1. Fe2CoNi intermetallic [I-4m2, no. 119]: PET-OMat-S (machine-learned potential) average volume per atom 11 Å³/atom
2. InBP2 [P-4m2, no. 115], +3% biaxial strain in the (001) plane: PBE+D4 average volume per atom 18 Å³/atom
3. Cu2Se [Pn-3m]: PET-OMAD-S+D3(BJ) (machine-learned potential) average volume per atom 22 Å³/atom [observed: Cu2Se (F-43m): volume 16.60 Å³/atom (diffraction)]
4. CdZnGeO4 [Imma, no. 74]: GGA-PBEsol average volume per atom 12 Å³/atom
5. In2PI [R3m, no. 160], at 2 GPa: PBE+D3(BJ) average volume per atom 31 Å³/atom
6. SrTiO3 (strontium titanium oxide) [P4mm, no. 99]: GGA-PBEsol average volume per atom 12 Å³/atom [observed: SrTiO3 (Pm-3m): volume 11.91 Å³/atom (diffraction)]
7. LaAlTa2O8 (lanthanum aluminum tantalum oxide) [C2, no. 5], +2% biaxial strain in the (100) plane: GGA-PBE average volume per atom 14 Å³/atom
8. NaCl-type LaS: MACE-MPA-0 (machine-learned potential) average volume per atom 25 Å³/atom [observed: volume 24.24 Å³/atom (diffraction)]
9. Y3InAlN5 (yttrium indium aluminum nitride) [Cm, no. 8]: GGA-PBE average volume per atom 14 Å³/atom
10. Zn3O2Se [Imm2]: MACE-MPA-0 (machine-learned potential) average volume per atom 15 Å³/atom
11. RuPbGeTaO6 [F-43m, no. 216]: GGA-PBE average volume per atom 13 Å³/atom
12. Ba2RuTaO6 (barium ruthenium tantalum oxide) [P4/mmm, no. 123]: DFT-LDA average volume per atom 13 Å³/atom